Computed values

r2SCAN meta-GGA gives tetragonal Ga2AlBP4 (I-42m) a theoretical band gap of 1.4 eV.
DFT (PBEsol) predicts that Pb2MnO3 (Immm) (remark: not the ground state) has a density of states within about 0.2 eV of the Fermi level of 0.202 states/eV per atom, a spin polarisation near the Fermi level of -7.87 % and a largest spin moment on one atom of 2.853 μB.
DFT (PBEsol) gives orthorhombic Ru3Zn (Pmmm) a theoretical band gap of 0.0 eV.
DFT (PBEsol) gives rhombohedral ZnHfS3 (R-3c) a transverse speed of sound in a polycrystal of 2.579 km/s and an elastic Debye temperature of 315.0 K.
HSE06 hybrid DFT predicts that tetragonal CaMnRhP2 (I-4m2) has a volume of 15 Å³/atom.
SCAN+rVV10 gives triclinic Al2Ti4O11 (P-1) (remark: doubtful: it includes the strain energy of another functional's geometry) a formation energy of -3.2 eV/atom.
DFT (PBEsol) predicts that rhombohedral Ti2AlC (R-3m) ((11-20) biaxial strain, ε = -1%) (remark: without LO-TO splitting) has a highest zone-center phonon frequency of 682 cm-1.
DFT (PBEsol) predicts that cubic perovskite BaNbO3 has a volume of 13 Å³/atom. As measured, it has a volume of 13.18 Å³/atom (diffraction).
DFT (PBEsol) predicts that tetragonal LaHf2Ga2 (I4/mmm) has a volume of 22 Å³/atom.
PBEsol+D3(BJ) predicts that tetragonal AlB2N3 (I-4m2) ((110) biaxial strain, ε = +0.75%) has a volume of 7 Å³/atom.
HSE06 hybrid DFT predicts that VNb2 (I4/mmm) (on the lattice of VMo2) (remark: without LO-TO splitting) has a highest zone-center phonon frequency of 241 cm-1.
PET-MAD-S 1.6 (machine-learned potential) gives AgPt2Zn2Ga2 (R-3m) a shear modulus (Hill average) of 34.85 GPa, a Young's modulus (Hill average) of 94.42 GPa, an elastic constant C11 of 192.7 GPa, an elastic constant C12 of 106.8 GPa, an elastic constant C13 of 66.00 GPa and an elastic constant C33 of 139.9 GPa.
HSE06 hybrid DFT gives Ag (Fm-3m) (+3% biaxial strain in the (111) plane, other dimensions held) a theoretical band gap of 0.0 eV. In the lab, unstrained Ag (Fm-3m) shows a band gap of 0 eV (a metal, no gap).
r2SCAN meta-GGA predicts that orthorhombic Zr2AuAg (Pmm2) has an electron-phonon coupling constant λ of 0.738 and an electrons' mean free path at 300 K of 2.786 nm.
HSE06 hybrid DFT predicts that orthorhombic Ti3Ta3Si4 (Amm2) has a theoretical band gap of 0.0 eV.
r2SCAN meta-GGA gives LuVS4 (C2/c) a mean distance from the V site to its 6 nearest neighbours of 2.363 Å.
HSE06+D3(BJ) gives monoclinic InGa5Te3Se3 (Cm) a formation energy of -0.5 eV/atom.
r2SCAN+D3(BJ) gives triclinic ordered In0.5Ga0.5SbO4 (P-1) a volume of 11 Å³/atom.
DFT-LDA gives tetragonal Rh5Cu (P4/mmm) (at 4 GPa) a density of states within about 0.2 eV of the Fermi level of 1.286 states/eV per atom.
GFN1-xTB (tight binding) predicts that orthorhombic ordered Si0.5Sn0.5 (Pmma) has a volume of 27 Å³/atom.
PET-MAD-S 1.6 (machine-learned potential) gives hexagonal BaMgOPo (P6_3mc) a lowest optical phonon at the zone centre (negative if imaginary) of 41.16 cm⁻¹.
r2SCAN meta-GGA predicts that tetragonal ZrSn2 (I4/mcm) (remark: without LO-TO splitting) has a highest zone-center phonon frequency of 244 cm-1.
DFT (PBEsol) gives orthorhombic GeSi5 (Imm2) (at 6 GPa) a theoretical smallest direct gap of 0.814 eV.
HSE06 hybrid DFT gives monoclinic ordered InGaS2.5Se0.5 (C2) a lattice constant a of 11.16 Å, a lattice constant b of 6.428 Å, a lattice constant c of 6.899 Å, a density of 4.891 g/cm³, a mean distance to the nearest neighbour of 2.478 Å and a β of the conventional cell of 123.5 °.
r2SCAN meta-GGA predicts that Y6P3TeSe2 (C2/m) has a lowest optical phonon at the zone centre (negative if imaginary) of 96.05 cm⁻¹.
PBEsol+D3 predicts that rhombohedral In2Al5As5Sb2 (R3m) (remark: doubtful: it includes the strain energy of another functional's geometry) has a formation energy of -0.3 eV/atom.
r2SCAN+D3(BJ)-ATM predicts that tetragonal Ba2HfO4 (I4/mmm) has a theoretical band gap of 3.8 eV.
rev-vdW-DF2+U predicts that spinel MgV2O4 (Fd-3m) (remark: not the ground state) has a density of states within about 0.4 eV of the Fermi level of 0.469 states/eV per atom, a spin polarisation near the Fermi level of 100 % and a largest spin moment on one atom of 1.893 μB. In the lab, it shows an ordered moment of 0.47 μB (for V, the component along c, at a low temperature, by neutron diffraction, on a single crystal).
r2SCAN meta-GGA predicts that orthorhombic ordered Hf0.5Zr0.5B2 (Pmmm) has a bulk modulus of 252 GPa.
PET-MAD-S 1.6 (machine-learned potential) gives orthorhombic ordered Ba0.75Sr0.25HfO3 (Amm2) ((001) biaxial strain, ε = +3.6%) (remark: doubtful) an energy relative to the unstrained cell of 35.17 meV/atom and a mean in-plane stress, positive in tension of 10.52 GPa.
r2SCAN meta-GGA predicts that tetragonal LaRu2Si2N (I4/mmm) ([110] axis strained uniaxially by -1.5%) has a mean transverse strain of 0.451 %.
DD-r2SCANH gives tetragonal HfSn3O8 (P-4m2) a theoretical band gap of 5.3 eV.